{"formula": "NbFe₃", "sg": "Pm3̄m, no. 221", "case": "on the lattice of VFe3", "xc": "PBEsol", "average distance from each atom to its closest neighbor [Å]": 2.476, "average distance from the Nb site to its 12 nearest neighbors [Å]": 2.476}
{"formula": "Ag₂HgSnSe₄", "sg": "Pmn2₁, no. 31", "xc": "r2SCAN", "formation energy from the elements [eV per atom]": -0.29}
{"formula": "H₂Ca₂O₃", "sg": "P3̄m1, no. 164", "case": "+1.6% uniaxial strain along [11-20], other dimensions held", "xc": "r²SCAN+rVV10", "calculated band-gap energy [eV]": 4.40}
{"formula": "ordered W₀.₅Mo₀.₅S₀.₅Se₁.₅", "sg": "P2₁/m, no. 11", "case": "at 0.5 GPa", "xc": "rev-vdW-DF2", "reciprocal of the direction-averaged inverse hole effective mass [m0]": 0.915}
{"formula": "SnPb₂O₄", "sg": "Pmc2₁, no. 26", "xc": "MACE-MPA-0 (machine-learned potential)", "cell volume per atom [Å^3/atom]": 19.3}
{"formula": "Nb₆Cr", "sg": "C2/m, no. 12", "xc": "PBEsol", "density of states N(E) averaged over approximately EF ± 0.2 eV [states/eV per atom]": 1.264}
{"formula": "Fr₈ZrSnTe₈", "sg": "Amm2, no. 38", "xc": "r²SCAN50", "calculated band-gap energy [eV]": 4.25}
{"formula": "SnGe4Se5", "sg": "Immm", "case": "-2% uniaxial strain along [001]", "xc": "PBEsol", "cell volume per atom [Å^3/atom]": 22.3}
{"formula": "BaHSeBr", "sg": "P63mc", "xc": "r2SCAN", "reciprocal of the direction-averaged inverse hole effective mass [m0]": 1.682, "Hill-averaged shear modulus GH [GPa]": 4.15, "Young's modulus E in the Hill approximation [GPa]": 11.48, "elastic stiffness c11 [GPa]": 26.73, "elastic stiffness c12 [GPa]": 24.66}
{"formula": "Pd₄In₃Sb", "sg": "Cmmm, no. 65", "xc": "PBEsol", "formation energy from the elements [eV per atom]": -0.28}
{"formula": "TaRu₄NiAl₂", "sg": "R3̄m, no. 166", "xc": "PBEsol+DMFT", "largest long-lived d-shell local moment in the paramagnetic state [μB]": 0.164, "largest instantaneous d-electron local moment [μB]": 1.478, "quasiparticle mass renormalisation": 1.311}
{"formula": "WPtSe₂Te₂", "sg": "P3̄m1, no. 164", "xc": "vdW-DF-C09", "remark": "doubtful: differences from other cells or methods may come from unequal k-meshes, smearings or other settings", "elastic stiffness c44 [GPa]": 30.05}
{"formula": "CsGaSe₃", "sg": "Cc, no. 9", "xc": "PBEsol", "cell volume per atom [Å^3/atom]": 32.5, "expt.": "CsGaSe3 (P21/c): volume = 32.34 Å³/atom (diffraction)"}
{"formula": "YRh₂P₂", "sg": "P4/nmm, no. 129", "xc": "PBEsol+DMFT", "largest long-lived d-shell local moment in the paramagnetic state [μB]": 0.095, "largest instantaneous d-electron local moment [μB]": 1.210, "quasiparticle mass renormalisation": 1.069}
{"formula": "Co₅Pt₆", "sg": "Immm, no. 71", "xc": "HSE06", "remark": "doubtful: it relaxed to a cell whose proportions differ from the given one's by over 8%", "density of states N(E) averaged over approximately EF ± 0.4 eV [states/eV per atom]": 0.357, "spin polarization P close to the Fermi level [%]": -29.92, "largest single-site spin moment (m_max) [μB]": 2.500}
{"formula": "Co2AgCu", "sg": "I-4m2", "xc": "HSE06", "remark": "doubtful: it includes the strain energy of another functional's geometry", "formation energy from the elements [eV per atom]": 0.11}
{"formula": "silver(I) dicyanamide (AgC₂N₃)", "sg": "Pnma, no. 62", "xc": "LAK", "remark": "doubtful", "effective mass of electrons [m0]": 0.71}
{"formula": "NbW₂S₈", "sg": "P3̄m1, no. 164", "xc": "MS1", "remark": "doubtful: it includes the strain energy of another functional's geometry", "formation energy from the elements [eV per atom]": -0.21}
{"formula": "Sc₂AgLi", "sg": "Cmcm, no. 63", "xc": "PBEsol", "density of states N(E) averaged over approximately EF ± 0.2 eV [states/eV per atom]": 1.086}
{"formula": "Tl₂NaSbO₄", "sg": "I4̄, no. 82", "xc": "GAM", "cell volume per atom [Å^3/atom]": 21.3}
{"formula": "Li₂AgAsSeS₃", "sg": "Cm, no. 8", "case": "-2.4% biaxial strain in the (100) plane", "xc": "HSE06", "cell volume per atom [Å^3/atom]": 21.1}
{"formula": "MnAl₆Ge₂", "sg": "P6̄2m, no. 189", "xc": "PBEsol", "formation energy from the elements [eV per atom]": -0.08}
{"formula": "Li₃NbO₈", "sg": "I4̄2m, no. 121", "xc": "evGW@r²SCAN", "calculated band-gap energy [eV]": 6.87}
{"formula": "HfAu₅Zn₄", "sg": "P4/mmm, no. 123", "case": "+1% biaxial strain in the (001) plane", "xc": "r2SCAN", "cell volume per atom [Å^3/atom]": 16.4}